InFe3O6 in R3
functional: PBEsol
mean atomic volume: 11 Å3/atom

Sr3Mn4Al4 in I-43m
functional: PBE
mean atomic volume: 23 Å3/atom

WO3 in Pm-3m
functional: r2SCAN
remark: doubtful: two programs disagree under PBEsol
mean atomic volume: 14 Å3/atom
observed: WO3 (P21/c): volume 13.24 Å³/atom (diffraction)

CuInTe2 in C2/m, -0.5% biaxial strain in the (100) plane
functional: PBE
mean atomic volume: 25 Å3/atom
observed: unstrained CuInTe2 (I-42d): volume 29.33 Å³/atom (diffraction)

β-Co
functional: AM05
mean atomic volume: 10 Å3/atom
observed: volume 11.13 Å³/atom (diffraction)

ordered Al0.75Ga1.25O3 in P1
functional: PBE
mean atomic volume: 9 Å3/atom

RbSr2AsBr2 in P-6m2
functional: PET-OMat-S (machine-learned potential)
mean atomic volume: 36 Å3/atom

RbAlO2 in Fd-3m
functional: PET-OMAD-S (machine-learned potential)
mean atomic volume: 16 Å3/atom
observed: volume 15.47 Å³/atom (diffraction)

CsTlNb2O7 in P4/mmm, at 8 GPa
functional: PBEsol
mean atomic volume: 14 Å3/atom

ordered SrZr0.5Ti0.5O3 in P4/mmm, at 5 GPa
functional: PBE
mean atomic volume: 13 Å3/atom

TaNbN2 in P-6
functional: PET-OMat-S (machine-learned potential)
mean atomic volume: 12 Å3/atom

MnBi in P63/mmc
functional: MACE-MPA-0 (machine-learned potential)
mean atomic volume: 23 Å3/atom
observed: volume 24.50 Å³/atom (diffraction)

SbAlNP in P3m1
functional: LDA
mean atomic volume: 18 Å3/atom

Si2N2O in Cmc2_1, +1.2% uniaxial strain along [010]
functional: PET-OMat-S (machine-learned potential)
mean atomic volume: 12 Å3/atom
observed: unstrained Si2N2O (Cmc21): volume 11.76 Å³/atom (diffraction)

YBAlN3 in P2_1
functional: PBE
mean atomic volume: 10 Å3/atom

HfZr2Se6 in I4/mmm
functional: PBE
mean atomic volume: 24 Å3/atom